formula & space group & system & method & remark & result & experiment \\
\hline
Hf3ZrS5Se3 & Cm & -1% biaxial strain in the (100) plane & PBE+D3(BJ) & doubtful: the gap is so narrow that the bands may be inverted & m$_h$* (harmonic average over directions) 0.249 mₑ & - \\
MoZrSe4 & - & sheet, on the lattice of MoReSe4 & GGA-PBE & - & avg. NN distance r$_{NN}$ 2.572 Å; thickness excluding van der Waals radii 3.691 Å; average distance from the Zr site to its 6 nearest neighbors 2.645 Å & - \\
melilite-type CdBa$_2$Ge$_2$O$_7$ & - & - & GGA-PBEsol & - & cell volume per atom 17 Å³/atom & - \\
Zr$_2$LaKO$_6$ & Amm2, no. 38 & - & WC & - & calculated band gap 3.0 eV & - \\
CrO2 & Pnma & spins alternating (010) planes & GGA-PBE & - & cell volume per atom 10 Å³/atom & CrO2 (P42/mnm): volume 9.50 Å³/atom (diffraction) \\
PtAgCuAl & Pmmm & +1.2% uniaxial strain along [001] & PET-OMat-S (machine-learned potential) & - & energy difference ΔE with respect to the unstrained lattice 0.717 meV/atom; stress along the uniaxial loading direction (positive for tension) 1.284 GPa & - \\
Ga$_2$YLaO$_6$ & R32, no. 155 & - & GGA-PBE & doubtful: it includes the strain energy of another functional's geometry & ΔH$_f$ -2.6 eV/atom & - \\
TaPbS2 & P63/mmc & -1.6% biaxial strain in the (0001) plane & GGA-PBE & doubtful & N(E) within ~0.2 eV of E$_F$ 0.358 states/eV per atom; energy difference ΔE with respect to the unstrained lattice 6.569 meV/atom & - \\
indium monoarsenide (InAs) & - & +2.4% (111) biaxial strain, out-of-plane dimension fixed & B3PW91 & doubtful: the step to a band edge, which was taken from another method's bands, may not hold here & calculated band gap 0.5 eV & unstrained InAs (F-43m): band gap 0.35 eV (bulk) \\
C15 Pd$_2$Sr & - & - & r²SCAN & without LO-TO splitting & highest optical phonon frequency at Γ 211 1/cm & - \\
MnVN2Br2 & P-6m2 & - & GGA-PBEsol & - & total magnetic moment per atom 0.9 μB per atom & - \\
Mg2TiGeO6 & R3 & +1% biaxial strain in the (0001) plane & BLYP & - & electron effective mass m* 1.26 mₑ & - \\
PtSn$_2$VS$_8$ & - & ultrathin sheet, in-plane strain: -0.8%, biaxial & GGA-PBE & - & N(E) within ~0.2 eV of E$_F$ 0.261 states/eV per atom; spin polarisation of the electronic states near the Fermi level 99.83 %; maximum atom-resolved spin moment 0.926 μ_B & - \\
AlN & Fm-3m & - & GW (G0W0 from PBE) & - & calculated band gap 5.9 eV & AlN (wurtzite, P63mc): band gap 6.02 eV (298 K) \\
In2AsSb & R-3m & +2% biaxial strain in the (10-10) plane, other dimensions held & PET-OMAD-S (machine-learned potential) & - & energy difference ΔE with respect to the unstrained lattice 7.414 meV/atom; average in-plane normal stress (+ tensile, − compressive) 2.283 GPa & - \\
beta-gallium sesquioxide & C2/m, no. 12 & +4.5% isotropic strain within the (001) plane & revPBE & - & calculated minimum direct band gap 1.636 eV & unstrained Ga2O3 (β, C2/m): smallest direct gap 4.9 eV (ARPES) \\
Al$_4$GaInN$_6$ & Cm, no. 8 & under uniaxial strain of -2.25% in the [100] direction, other dimensions fixed & PET-MAD-S 1.6 (machine-learned potential) & - & energy difference ΔE with respect to the unstrained lattice 6.285 meV/atom; stress along the uniaxial loading direction (positive for tension) -7.926 GPa & - \\
C14 Os$_2$Zr & - & -2.4% isotropic strain within the (0001) plane & r²SCAN & - & a-axis lattice constant 5.075 Å; c-axis lattice parameter 8.791 Å; D$_{calc}$ 15.98 g/cm³; avg. NN distance r$_{NN}$ 2.675 Å; d$_{min}$(Zr–first shell) 2.993 Å; maximum first-shell Zr–neighbour separation r$_{max}$ 3.175 Å & unstrained Os2Zr (C14, P63/mmc): a = 5.219, c = 8.538 Å \\
AgRu3Si2 & P6/mmm & - & SevenNet-l3i5 (machine-learned potential) & - & cell volume per atom 16 Å³/atom & - \\
ordered Sr$_{0.5}$Ca$_{0.5}$RuO$_3$ & Amm2, no. 38 & - & GGA-PBEsol & - & a-axis lattice constant 7.311 Å; b-axis lattice constant 3.181 Å; c-axis lattice parameter 9.808 Å; D$_{calc}$ 6.200 g/cm³; avg. NN distance r$_{NN}$ 2.066 Å; d$_{min}$(O–first shell) 1.933 Å & - \\
ordered Sn$_{0.25}$Ge$_{0.75}$S & Pm, no. 6 & - & rev-vdW-DF2 & - & a-axis lattice constant 4.310 Å; b-axis lattice constant 3.763 Å; c-axis lattice parameter 10.74 Å; D$_{calc}$ 4.432 g/cm³; avg. NN distance r$_{NN}$ 2.482 Å; lattice parameter β (conventional cell) 90.19 degrees & - \\
SnPbI$_6$ & R3, no. 146 & - & PBE+D3 & - & bulk modulus B 11 GPa & - \\
AsSbSTe$_2$ & R3m, no. 160 & at p = 1 GPa & DFT-LDA & - & cell volume per atom 25 Å³/atom & - \\
CrLiS$_2$ & P$\bar{3}$m1, no. 164 & - & GGA-PBEsol & not the ground state & maximum atom-resolved spin moment 2.848 μ_B & ordered moment 2.26 μB (for Cr, powder neutron diffraction) \\